Compound	Symmetry	Functional	Cell volume per atom [Å^3/atom]	measured
DyLaRu6BC3	P-6m2	MACE-MPA-0 (machine-learned potential)	13.1	-
1T-PtSSe	-	PBE+D3(BJ)	18.4	-
Na2MgCl4	Pbam	PBEsol	21.9	-
MoC	F-43m	PBEsol	12.5	-
ordered In0.5Ga0.25Al0.25N	Cm	PET-OMat-S (machine-learned potential)	13.5	-
AgAlSSe	Cc	LDA	21.7	-
ordered Cd0.5Zn0.5Al2O4	C2/m	MACE-MPA-0 (machine-learned potential)	10.4	-
HfZr2SSe5	Cm	PET-OMAD-S+D3(BJ) (machine-learned potential)	22.2	-
Na2MgSiO4	Pc	MACE-MPA-0 (machine-learned potential)	13.2	volume = 12.65 Å³/atom (diffraction)
Si	-	PET-MAD-S 1.6 (machine-learned potential)	20.2	volume = 20.02 Å³/atom (diffraction)
NaBiS2	R-3m	LDA	22.8	-
BaCaW2O8	I-4	r2SCAN	15.0	-
Cs2PbSnBr6	P4/mmm	revPBE+D3(BJ)	40.1	-
AsNbS4	Cm	PBE+D3(BJ)	20.0	-
ordered Al0.6Ga0.4P0.8Sb0.2	Cm	PET-MAD-S 1.6 (machine-learned potential)	21.9	-
ScTaC2	R-3m	PET-OMAD-S (machine-learned potential)	11.4	-
rhombohedral Bi2Te3	R-3m	rev-vdW-DF2	34.7	volume = 33.95 Å³/atom (diffraction)
SrCaIr3O8	R3m	PBEsol	13.4	-
La4Sc3InO12	P-1	MACE-MPA-0+D3(BJ) (machine-learned potential)	13.5	-
ordered Zn0.25Cd0.75S0.75Se0.25	Cm	optB88-vdW	25.6	-
TiTaNbMo3	Cmm2	PET-OMat-S (machine-learned potential)	16.6	-
NbAl2Ga	I-4m2	MACE-MPA-0 (machine-learned potential)	15.5	-
IrSn4	Ccce	PBEsol	22.8	IrSn4 (I41/acd): volume = 22.66 Å³/atom (diffraction)
α-PbO2-type GeO2	Pbcn	rigid-ion Morse (force field)	9.3	GeO2 (P42/mnm): volume = 9.26 Å³/atom (diffraction)
InAs	-	PET-OMAD-S (machine-learned potential)	28.3	volume = 27.79 Å³/atom (diffraction)
ordered In0.5Ga0.5S0.5Se0.5	P3m1	PBE+D3(BJ)	25.3	-
Pd3PtGe2Si2	Pm	PBE	16.1	-
marcasite-type RuTe2	Pnnm	PET-OMAD-S (machine-learned potential)	22.7	volume = 22.66 Å³/atom (diffraction)
AlNbO4	Cmmm	PBEsol	10.3	-
ScGaN2	R-3m	PBEsol	10.3	-
Ge2N2O	Cmc21	PBE	14.3	volume = 13.68 Å³/atom (diffraction)
NiAl3	P21/m	PBEsol	14.2	-